DFT results

CrAs2 (C2/m) by DFT (r2SCAN) -> lowest optical phonon at the zone centre (negative if imaginary) 139.2 cm⁻¹
ScPdSi (Pnma) by DFT (LDA) (remark: doubtful: it includes the strain energy of another functional's geometry) -> formation energy -1.1 eV per atom
YCuMnGe2 (No. 119) by hybrid DFT (HSE06) (remark: doubtful; without LO-TO splitting) -> highest zone-center phonon 258 cm⁻¹
Ta3Nb4 (I4/mmm) by DFT-PBEsol -> bulk modulus 193 GPa
Al2B2P3As (No. 156), +3% shear strain between [0001] and [11-20] by PBEsol+D3(BJ) (remark: doubtful: the gap is so narrow that the bands may be crossed or inverted) -> calculated band gap 0.1 eV
Nb2CuCS2 (No. 156), -1.5% biaxial strain in the (11-20) plane by DFT (r2SCAN) -> lattice constant a 3.334 Å, lattice constant c 8.869 Å, density 6.245 g/cm³, mean distance to the nearest neighbour 2.201 Å, shortest distance from Cu to its first shell of neighbours 2.153 Å, longest distance from Cu to its first shell of neighbours 2.279 Å
CaRh2TlSn (No. 107), at 5 GPa by SevenNet-0 (machine-learned potential) (remark: doubtful: it relaxed to a cell whose proportions differ from the given one's by over 8%) -> lowest optical phonon at the zone centre (negative if imaginary) 63.89 cm⁻¹
actinium(III) oxide (Ac2O3) (No. 164), at 12 GPa by hybrid DFT (HSE06) -> lattice constant a 4.016 Å, lattice constant c 5.903 Å, density 10.11 g/cm³, mean distance to the nearest neighbour 2.471 Å, shortest distance from O to its first shell of neighbours 2.411 Å, longest distance from O to its first shell of neighbours 2.709 Å; vs experiment: Ac2O3 (hexagonal La2O3 type, P-3m1) at ambient pressure: a = 4.07, c = 6.29 Å (X-ray diffraction), density 9.19 g/cm³ (X-ray diffraction)
CaSiAs2 (No. 122) by GLLB-SC -> electron effective mass 0.48 electron masses
berndtite (tin(IV) sulfide) (No. 164), +1.6% biaxial strain in the (10-10) plane by r2SCANh -> calculated band gap 2.4 eV; vs experiment: unstrained SnS2 (P-3m1): band gap 2.34 eV (indirect absorption edge at 5-300 K)
silver difluoride (AgF2) (No. 14), +1% biaxial strain in the (001) plane, other dimensions held by hybrid DFT (HSE06) -> lowest optical phonon at the zone centre (negative if imaginary) -400.3 cm⁻¹
FrKI2 (No. 166), +3% biaxial strain in the (0001) plane by DFT-PBEsol -> static dielectric constant 6